According to r²SCAN, ordered Sn0.5Ge0.5 (P63mc, No. 186) has a lattice constant a of 4.325 angstrom, a c of 14.20 angstrom, a density of 5.526 g/cm3 and an average nearest-neighbor distance of 2.649 angstrom.
At the GGA-PBEsol level, Sc3YO (Pm-3m, No. 221) (pressurized to 0.5 GPa) shows a lattice constant a of 4.561 angstrom, a density of 4.198 g/cm3, an average nearest-neighbor distance of 2.469 angstrom and a mean distance between the scandium site and the 2 closest atoms of 2.280 angstrom.
According to GGA-PBEsol, half-Heusler LuNiSb (F-43m, No. 216) (pressurized to 2 GPa) has a lattice constant a of 6.147 angstrom, a density of 10.16 g/cm3, an average nearest-neighbor distance of 2.662 angstrom, a min. Lu–1NN distance of 2.662 angstrom, a longest center-to-vertex distance in the Lu coordination polyhedron of 2.662 angstrom and a relative volume change of -1.774 %. In experiments on LuNiSb (F-43m) at ambient pressure, a = 6.226 Å (295 K, powder X-ray diffraction).
According to r²SCAN, YInSe3 (R3c, No. 161) has a lattice constant a of 7.091 angstrom, a c of 18.96 angstrom, a density of 5.319 g/cm3, an average nearest-neighbor distance of 2.725 angstrom and a mean nearest-neighbour (NN) distance of selenium for a coordination number of 4 of 2.828 angstrom.
According to r²SCAN, zinc-blende AlP (F-43m, No. 216) (uniaxial strain ∥ [111]: +1.2%) has a lattice constant a of 5.492 angstrom, a density of 2.324 g/cm3, an average nearest-neighbor distance of 2.375 angstrom, a min. Al–1NN distance of 2.375 angstrom, a longest center-to-vertex distance in the Al coordination polyhedron of 2.388 angstrom and an average transverse strain of -0.236 %. Measurements on unstrained AlP (F-43m) find a = 5.467 Å (300 K) and a density of 2.42 g/cm³.
According to r²SCAN, Cd2GeSiAs4 (I-42m) has a lattice constant a of 5.673 angstrom, a c of 12.29 angstrom, a density of 5.253 g/cm3 and an average nearest-neighbor distance of 2.462 angstrom.
According to r²SCAN, In2Se (P-3m1, No. 164) has a lattice constant a of 4.135 angstrom, a c of 5.550 angstrom, a density of 6.234 g/cm3 and an average nearest-neighbor distance of 2.946 angstrom. As measured, In2Se (phase not stated) has a density of 6.17 g/cm³.
At the r²SCAN level, VPd2 (Immm, No. 71) (uniaxial strain ∥ [001]: -1.6%) shows a lattice constant a of 2.717 angstrom, a b-axis lattice constant of 3.814 angstrom, a c of 8.130 angstrom, a density of 10.40 g/cm3, an average nearest-neighbor distance of 2.671 angstrom and a min. V–1NN distance of 2.693 angstrom. In the lab, VPd2 (Immm) shows a = 2.75, b = 3.751, c = 8.25 Å (diffraction, on the paper's own axes).
According to r²SCAN, Sc4Se3STe2 (C2, No. 5) (biaxially strained by +2% in the (010) plane) has a lattice constant a of 6.752 angstrom, a b-axis lattice constant of 12.46 angstrom, a c of 6.751 angstrom, a density of 4.293 g/cm3, an average nearest-neighbor distance of 2.700 angstrom and a min. Te–1NN distance of 2.910 angstrom.
At the r²SCAN level, Pb3SnSe4 (R-3m, No. 166) shows a lattice constant a of 4.340 angstrom, a c of 42.56 angstrom, a density of 7.579 g/cm3 and an average nearest-neighbor distance of 3.061 angstrom.
At the r²SCAN level, ZrMoN (P4/nmm, No. 129) shows a lattice constant a of 3.217 angstrom, a c of 7.805 angstrom, a density of 8.273 g/cm3 and an average nearest-neighbor distance of 2.221 angstrom.
According to GGA-PBEsol, Ti2Ni3 (C2/m, No. 12) has a lattice constant a of 8.149 angstrom, a b-axis lattice constant of 3.604 angstrom, a c of 5.774 angstrom, a density of 7.323 g/cm3, an average nearest-neighbor distance of 2.456 angstrom and a conventional-cell β of 133.4 °.
According to r²SCAN, FrNa2AsS4 (I-42m, No. 121) has a lattice constant a of 7.239 angstrom, a c of 8.911 angstrom, a density of 3.358 g/cm3 and an average nearest-neighbor distance of 2.516 angstrom.
According to r²SCAN+D3(BJ), AlTe (R3m, No. 160) has a lattice constant a of 4.078 angstrom, a c of 26.04 angstrom, a density of 4.107 g/cm3, an average nearest-neighbor distance of 2.613 angstrom and a minimum Al–neighbor distance d_min of 2.555 angstrom.
At the HSE level, GaAl3P3Sb (Cm, No. 8) (uniaxial strain ∥ [010]: -1%) shows a lattice constant a of 14.83 angstrom, a b-axis lattice constant of 3.944 angstrom, a c of 6.915 angstrom, a density of 3.389 g/cm3, an average nearest-neighbor distance of 2.404 angstrom and a min. Al–1NN distance of 2.359 angstrom.
At the GGA-PBEsol level, Si3C (Pmn21, No. 31) (biaxially strained by -1% in the (100) plane) shows a lattice constant a of 3.380 angstrom, a b-axis lattice constant of 5.711 angstrom, a c of 5.984 angstrom, a density of 2.768 g/cm3, an average nearest-neighbor distance of 1.913 angstrom and a min. Si–1NN distance of 1.891 angstrom.